NiFeB2 (Amm2) (+1% biaxial strain in the (001) plane, other dimensions held) was studied in PBEsol, where its electronic density of states near the Fermi level (within about 0.2 eV) equals 0.455 states/eV per atom, its average Fermi velocity equals 3.024 10⁵ m/s, its electron spin polarization in an energy window around E_F equals 6.61 %, its maximum spin magnetic moment on a single atom equals 1.003 μ_B and its avg. in-plane stress (+ = tension) equals 6.289 GPa.

In experiments on Co (Fm-3m), the Young's modulus is 199.7 GPa (β (fcc), 298 K) and the C11 is 225 GPa (298 K). In experiments on Co (P63/mmc), the shear modulus is 75 GPa. β-cobalt metal was studied in r2SCAN, where its electronic density of states near the Fermi level (within about 0.2 eV) equals 0.659 states/eV per atom, its average Fermi velocity equals 5.407 10⁵ m/s, its electron spin polarization in an energy window around E_F equals -61.27 %, its Hill-averaged shear modulus G_H equals 111.2 GPa, its VRH-averaged elastic modulus E equals 285.1 GPa and its elastic stiffness constant C11 equals 295.1 GPa.

thallium metal (Tl) (P63/mmc) (-1% biaxial strain in the (0001) plane) was studied in PBE, where its electronic density of states near the Fermi level (within about 0.2 eV) equals 0.445 states/eV per atom, its average Fermi velocity equals 10.77 10⁵ m/s and its avg. in-plane stress (+ = tension) equals -0.483 GPa.

Within PW91, NaCl-type scandium monoantimonide is found to have an electronic density of states near the Fermi level (within about 0.2 eV) of 0.180 states/eV per atom and an average Fermi velocity of 6.490 10⁵ m/s.

Within PBEsol, MnRhNiSn (F-43m) (+3% biaxial strain in the (111) plane, other dimensions held) is found to have an electronic density of states near the Fermi level (within about 0.2 eV) of 0.779 states/eV per atom, an average Fermi velocity of 3.978 10⁵ m/s, an electron spin polarization in an energy window around E_F of -31.76 %, a maximum spin magnetic moment on a single atom of 3.582 μ_B, a strain energy E_s of 30.05 meV/atom and an avg. in-plane stress (+ = tension) of 10.47 GPa.

RuCo3 (R-3m) was studied in rSCAN, where its electronic density of states near the Fermi level (within about 0.2 eV) equals 0.958 states/eV per atom, its average Fermi velocity equals 3.680 10⁵ m/s, its electron spin polarization in an energy window around E_F equals -30.57 % and its maximum spin magnetic moment on a single atom equals 1.913 μ_B.

Within r2SCAN, WAl2 (Cmmm) (on the lattice of TiAl2) is found to have an electronic density of states near the Fermi level (within about 0.2 eV) of 0.672 states/eV per atom.

Co6TaTi (P4/mmm) (+1.2% uniaxial strain along [100]) was studied in LDA, where its electronic density of states near the Fermi level (within about 0.2 eV) equals 1.102 states/eV per atom, its strain energy E_s equals 1.118 meV/atom and its uniaxial stress (tension positive) equals 2.812 GPa.